Calculated properties

r2SCAN+U predicts that Co2IBr3 (space group C2) has a cell volume per atom of 33 Å3/atom.
In the lab, MnCr2O4 (Fd-3m) shows a volume of 10.72 Å³/atom (diffraction). r2SCAN meta-GGA gives manganochromite (MnCr2O4) a cell volume per atom of 11 Å3/atom.
r2SCAN+rVV10 gives SrY2ZnO5 (space group P21/m) a cell volume per atom of 14 Å3/atom.
r2SCAN+rVV10 predicts that the bismuth iridium selenide Bi2IrSe5 (space group P-1, #2) has a cell volume per atom of 25 Å3/atom.
r2SCAN+rVV10 predicts that the yttrium platinum telluride Y2Pt2Te5 (space group R-3, #148) has a cell volume per atom of 30 Å3/atom.
r2SCAN+rVV10 gives the scandium tin oxide Sc2Sn2O5 (space group P4bm, #100) a cell volume per atom of 14 Å3/atom.
r2SCAN meta-GGA predicts that the strontium niobium tungsten oxide SrNbWO6 (space group P4/mmm, #123) has a cell volume per atom of 13 Å3/atom.
r2SCAN meta-GGA gives intermetallic TiGa2Sn2 (space group P4/mmm, #123) a cell volume per atom of 21 Å3/atom.
r2SCAN+rVV10 gives Sn2VO4F (space group P2/m) a cell volume per atom of 13 Å3/atom.
r2SCAN+U predicts that the gadolinium vanadium oxide Gd2VO5 (space group P21/c, #14) has a cell volume per atom of 14 Å3/atom.
r2SCAN+rVV10 predicts that LaBiSnS5 (space group P2/m) has a cell volume per atom of 23 Å3/atom.
HSEsol gives Al2GeS (space group I-42d, #122) a cell volume per atom of 22 Å3/atom.
r2SCAN meta-GGA gives MgHf2Ta2N6H2 (space group R-3m) a cell volume per atom of 10 Å3/atom.
r2SCAN+rVV10 gives RuWO4N (space group Cc, #9) a cell volume per atom of 11 Å3/atom.
When CuS2 (P21) is measured, the volume is 15.46 Å³/atom (293 K, diffraction). r2SCAN+rVV10 gives the copper sulfide CuS2 (space group P2/m, #10) a cell volume per atom of 17 Å3/atom.
r2SCAN+rVV10 gives BaCaGeTe4 (space group I-4, #82) a cell volume per atom of 36 Å3/atom.
r2SCAN+U gives the calcium copper manganese oxide CaCu4Mn2O8 (space group I4/mmm, #139) a cell volume per atom of 13 Å3/atom.
r2SCAN+rVV10 predicts that the yttrium aluminum selenide YAl3Se6 (space group P2/m, #10) has a cell volume per atom of 27 Å3/atom.
r2SCAN+rVV10 predicts that the yttrium scandium selenide YScSe3 (space group Pnma, #62) (treated as non-magnetic) has a cell volume per atom of 24 Å3/atom.
r2SCAN+U predicts that Mn2OF2 (space group C2/c, #15) has a cell volume per atom of 13 Å3/atom.
r2SCAN meta-GGA gives intermetallic Zr2Ta8Mn9 (space group I4/mmm, #139) a cell volume per atom of 15 Å3/atom.
r2SCAN meta-GGA predicts that the strontium scandium oxide Sr4ScO5 (space group P-3m1, #164) has a cell volume per atom of 18 Å3/atom.
r2SCAN+rVV10 gives CuTiTeO5 (space group P212121, #19) a cell volume per atom of 12 Å3/atom.
r2SCAN+U gives Co7TaO12 (space group R3) a cell volume per atom of 10 Å3/atom.
r2SCAN meta-GGA predicts that the calcium manganese beryllium phosphide CaMnBeP2 (space group P4/nmm, #129) has a cell volume per atom of 17 Å3/atom.
r2SCAN meta-GGA predicts that the nickel germanide NiGe4 (space group I4/mmm, #139) has a cell volume per atom of 18 Å3/atom.
r2SCAN+U gives the strontium iron chromium oxide Sr2FeCrO5 (space group Ima2, #46) a cell volume per atom of 13 Å3/atom.
r2SCAN meta-GGA predicts that half-Heusler YNiBi (space group F-43m, #216) has a cell volume per atom of 22 Å3/atom.
r2SCAN meta-GGA predicts that the palladium tin germanide PdSnGe (space group P21/m, #11) has a cell volume per atom of 21 Å3/atom.
r2SCAN meta-GGA predicts that the lithium nickel oxide Li11Ni13O32 (space group R32, #155) has a cell volume per atom of 9 Å3/atom.
In experiments on YSiO2N (Cmcm), the volume is 12.95 Å³/atom (diffraction). r2SCAN meta-GGA gives YSiO2N (space group Pnma, #62) a cell volume per atom of 10 Å3/atom.
r2SCAN meta-GGA predicts that the palladium vanadium sulfide PdV2S6 (space group P-31m, #162) has a cell volume per atom of 19 Å3/atom.